DFT results

W2MoO6 (tungsten molybdenum oxide) (P-31m, no. 162) by DFT-PBEsol → average volume per atom 10.8 Å³/atom
Sr2PbS3 (strontium lead sulfide) (Immm, no. 71) by MACE-MPA-0 (machine-learned potential) → average volume per atom 27.6 Å³/atom
Hg3Bi3Te5Se (Cm, no. 8) by PET-OMAD-S (machine-learned potential) (remark: doubtful: the cells may differ in a second way, such as a distortion that only some of them made, so their differences needn't come from the stated change) → average volume per atom 29.6 Å³/atom
C2H4Sb4 (Cc, no. 9), at 1.5 GPa by r²SCAN+D3(BJ) → average volume per atom 16.7 Å³/atom
ZrHfSiGe (Pmmm, no. 47) by DFT-PBEsol → average volume per atom 17.9 Å³/atom
intermetallic Ca2LaIn9 (P4/mmm, no. 123) by DFT-PBEsol → average volume per atom 25.2 Å³/atom
Ag2UO4 (silver uranium oxide) (I4/mmm, no. 139) by SevenNet-0 (machine-learned potential) → average volume per atom 15.9 Å³/atom
HfCoGe (hafnium cobalt germanide) (Pnma, no. 62), +4.5% biaxial strain in the (010) plane by DFT-PBEsol → average volume per atom 15.3 Å³/atom
Pb4HgSe5 (I4/mmm) by DFT-r2SCAN → average volume per atom 28.6 Å³/atom
Y2ScInN4 (yttrium scandium indium nitride) (C2, no. 5) by DFT-PBEsol → average volume per atom 13.1 Å³/atom
Ti5Te4 (titanium telluride) (I4/m, no. 87), -3% uniaxial strain along [110] by DFT-PBEsol → average volume per atom 20.4 Å³/atom; vs observed: unstrained Ti5Te4 (I4/m): volume 21.65 Å³/atom (diffraction)
Rh2CuGe (Fm-3m) by DFT-r2SCAN → average volume per atom 13.0 Å³/atom
Ta2SnS4Se2 (P3m1, no. 156) by r²SCAN+D3(BJ) → average volume per atom 21.9 Å³/atom
V4FeTe4 (vanadium iron telluride) (I4/m, no. 87) by PET-OMat-S (machine-learned potential) → average volume per atom 20.4 Å³/atom
SbAlPAs (Pmm2) by MACE-MPA-0 (machine-learned potential) → average volume per atom 26.2 Å³/atom
CAl4Cl6O (R3m, no. 160), at 0.5 GPa by rVV10 → average volume per atom 25.2 Å³/atom
Na2CdSTe (P3m1, no. 156) by PBEsol+D3 → average volume per atom 24.4 Å³/atom
ordered Hf0.5Ti0.5Br3 (Fm-3m, no. 225) by DFT-PBEsol (remark: not the ground state) → average volume per atom 34.7 Å³/atom
MoRh3Al2 (P4/mmm), -1.5% uniaxial strain along [001] by DFT-HSE06 → average volume per atom 13.3 Å³/atom
intermetallic NbPt5Zn2 (I4/mmm, no. 139) by MACE-MPA-0 (machine-learned potential) → average volume per atom 15.3 Å³/atom
Fe5Sn2Si (iron tin silicide) (Cmmm, no. 65) by DFT-r2SCAN (remark: not the ground state; doubtful: it relaxed to a cell whose proportions differ from the given one's by over 8%) → average volume per atom 14.2 Å³/atom
Sn2Ge5Se7 (R-3m, no. 166), -1.5% biaxial strain in the (0001) plane by DFT-r2SCAN → average volume per atom 23.1 Å³/atom
CH2P4 (P1, no. 1) by rev-vdW-DF2 → average volume per atom 18.3 Å³/atom
Sr2LiAgIn4Sn2 (Amm2, no. 38) by r²SCAN+SOC → average volume per atom 26.8 Å³/atom